Within DFT (r2SCAN), strontium indate (space group Ama2, no. 40) (+1.5% biaxial strain in the (001) plane, other dimensions held) is found to have a theoretical band gap of 1.82 eV. When unstrained SrIn2O4 (tunnel structure, Pnma) is measured, the band gap is 3.6 eV.

Within DFT (r2SCAN), MgPb4SSe4 (space group I4/m, no. 87) (at 1.5 GPa) is found to have a volume of 26.6 Å³ per atom.

Hf3ZrN4O2 (space group Amm2) was studied in DFT (PBEsol), where its formation energy equals -2.31 eV per atom.

Zr2TiS2Se4 (space group P3m1, no. 156) (+2% biaxial strain in the (0001) plane) was studied in HSE06+D3(BJ), where its theoretical band gap equals 0.82 eV.

Within r²SCAN+rVV10, C11b niobium disilicide is found to have a formation energy of -0.45 eV per atom. Experiment gives NbSi2 (hexagonal, P6222) a formation enthalpy of -138.1 kJ/mol (298 K).

Within DFT (PBEsol), CaTiF6 (space group Fm-3m) is found to have a volume of 17.4 Å³ per atom. Experiment gives CaTiF6 (R-3m) a volume of 16.99 Å³/atom (diffraction).

Co2PtNi (space group P4/mmm, no. 123) (-0.8% biaxial strain in the (001) plane) was studied in PBEsol+DMFT, where its largest lasting moment of a d shell in the paramagnet equals 1.180 μB, its largest instantaneous moment of a d shell equals 1.741 μB and its mass enhancement of the quasiparticles equals 2.870.

IrBO3 (space group R-3c, no. 167) was studied in RS-DDH, where its theoretical smallest direct gap equals 3.230 eV and its median energy of the optical transitions equals 8.645 eV.